Crystal; Space group; Case; Theory; Remark; Result; experimental value
CsNaSeF6; P312; -; DFT-r2SCAN; -; computed band gap 4.9 eV; -
LaPdGa; P-6m2; -; MACE-MPA-0 (machine-learned potential); -; lowest optical phonon at the zone centre (negative if imaginary) 88.10 cm⁻¹; -
Fr4ZnSb2; R-3m; -; DFT-r2SCAN; -; lowest optical phonon at the zone centre (negative if imaginary) 18.82 cm⁻¹; -
YScAlN3; P3m1; ε_[0001] = -1%, uniaxial; DFT-PBEsol; -; mean transverse strain 0.202 %; -
Ti3C2Ge; P63/mmc; +1.6% biaxial strain in the (0001) plane; HISS+SOC; -; computed band gap 0.0 eV; unstrained Ti3C2Ge (MAX phase, P63/mmc): band gap = 0 eV (a metal, no gap)
Rb2NaIrO6; Fm-3m; -; MS0; -; "onset of strong absorption (10 per μm) 1.440 eV; reflectance at 589 nm 55.14 %; refractive index at 589 nm 2.720; extinction coefficient at 589 nm 3.227; refractive index at 193 nm 2.229; extinction coefficient at 193 nm 0.262"; -
AgAlSnSe4; I-4; -; DFT-PBEsol; doubtful; static dielectric constant 12; -
InGa2B2As5; R3m; -; DFT-r2SCAN; -; formation energy 0.0 eV/atom; -
cubic barium zirconate; Pm-3m; [110]–[001] shear strain: +3%; DFT-HSE06; -; computed smallest direct gap 4.744 eV; unstrained BaZrO3 (cubic perovskite, Pm-3m): smallest direct gap = 4.86 eV (UV-visible transmittance)
TaTiW8; P-1; -; r2SCAN+SOC; -; density of states within about 0.2 eV of the Fermi level 0.445 states/eV per atom; -
Li4AgCl5; R3m; at the lattice parameters of Li4AgBr5; DFT-PBEsol; -; static dielectric constant 7; -
Sr3ZnN; Pm-3m; -; SevenNet-0 (machine-learned potential); -; lowest optical phonon at the zone centre (negative if imaginary) 54.54 cm⁻¹; -